Computed values

When tetragonal Ti3MoAl2 in P4/mmm (under 2 GPa) is calculated with HSE06, the computed VBM–CBM gap is 0.00 eV.
When trigonal BaSrRh2O6 in P3m1 (ε_biax = +2.4% in the (0001) plane) is calculated with r²SCAN, the computed VBM–CBM gap is 0.00 eV.
We ran SG4 on monoclinic Ti3Ga7 in C2/m and found that its computed VBM–CBM gap is 0.00 eV.
We ran GGA-PBEsol on orthorhombic Ag3GeS4 in Pmn2_1 (-2% strain applied along the [001] axis) and found that its computed VBM–CBM gap is 0.00 eV.
We ran GW (G0W0 from PBE) on SnGe4Si7 in Cm (-1% biaxial strain in the (010) plane) (remark: doubtful) and found that its computed VBM–CBM gap is 0.50 eV.
When rhombohedral BaZrN2 in R-3m is calculated with r²SCAN, the computed VBM–CBM gap is 0.00 eV. When BaZrN2 (P4/nmm) is measured, the band gap is 1.97 eV (polycrystal, optical absorption edge).
We ran GGA-PBEsol on TaNb2Ni2Al7 in Cm (+3% uniaxial strain along [010], other dimensions held) and found that its computed VBM–CBM gap is 0.00 eV.
We ran rVV10 on NO2 in P-1 (at 4.5 GPa) and found that its computed VBM–CBM gap is 1.93 eV.
When trigonal PtAg2CuIn2 in P3m1 is calculated with SOGGA, the computed VBM–CBM gap is 0.00 eV.
When monoclinic AgCdGaTe2Se in Cc (ε_biax = +3% in the (100) plane) is calculated with HSE06, the computed VBM–CBM gap is 0.89 eV.
When CuAl2GeO6 in P-3m1 is calculated with HSE06+D3(BJ), the computed VBM–CBM gap is 0.00 eV.
We ran HSE06 on Li3VO4 in P2/c (-3% uniaxial strain along [010], other dimensions held) and found that its computed VBM–CBM gap is 3.78 eV. Experimentally, unstrained Li3VO4 (Pmn21) has an optical gap of 3.87 eV (single crystal, UV-visible transmission edge).